Computed values

* Pb3ZrHf2O9 [Cm]: DFT-PBEsol calculated band gap 2.96 eV
* MgPd5Cd2 [I4/mmm]: DFT (LDA) density of states within about 0.2 eV of the Fermi level 0.211 states/eV per atom
* rhombohedral Zn4RbP3 [R-3m, #166]: DFT-PBEsol formation energy -0.28 eV/atom
* tetragonal ZnYAsO [P4/nmm, #129]: DSH calculated smallest direct gap 1.882 eV [experiment: band gap = 1.9 eV (optical)]
* monoclinic In4PdNi3Sr4 [Pm, #6], biaxial ε∥ = +1%, (010) plane: SevenNet-l3i5 (machine-learned potential) volume 24.6 Å³/atom
* ilmenite-type zinc metasilicate, biaxial ε∥ = -1%, (10-10) plane: DFT-r2SCAN electron effective mass 0.36 m_e
* CoIn3 [P42/mnm], +2.25% uniaxial strain along [110]: DFT-r2SCAN volume 20.7 Å³/atom [experiment: unstrained CoIn3 (P42/mnm): volume = 20.70 Å³/atom (diffraction)]
* monoclinic C4H10F4GeS2 [P21/c, #14], 4.5 GPa: HSE06+D3(BJ) (remark: without LO-TO splitting) highest zone-center phonon 3251 cm-1
* triclinic InAgP2SeS5 [P1, #1]: rev-vdW-DF2 electron effective mass 0.27 m_e
* tetragonal CuRh5Ni4 [P4/mmm, #123]: DFT-r2SCAN volume 12.3 Å³/atom
* orthorhombic Al2Ba3Ge2 [Immm, #71]: DFT-HSE06 volume 32.1 Å³/atom
* rhombohedral Hg7S2Se2Te3 [R3m, #160]: PET-OMat-S+D3(BJ) (machine-learned potential) bulk modulus 44 GPa
* tetragonal In2Al3AuSe8 [P-4, #81], constrained to the AgAl3In2Se8 lattice: evGW0@r2SCAN onset of strong absorption (10 per μm) 3.242 eV, reflectance at 589 nm 22.54 %, refractive index at 589 nm 2.795, extinction coefficient at 589 nm 0.177, refractive index at 193 nm 2.568, extinction coefficient at 193 nm 1.584
* tetragonal Ti3Sb4 [I4/mmm, #139]: vdW-DF3-opt1 density of states within about 0.2 eV of the Fermi level 0.768 states/eV per atom
* trigonal W3TaS5Te3 [P3m1, #156], biaxial ε∥ = -0.75%, (0001) plane: HSE06+D3(BJ) calculated band gap 0.00 eV
* trigonal PtRh2Mg6 [P-3m1, #164], biaxial ε∥ = +2%, (0001) plane: SCAN calculated band gap 0.00 eV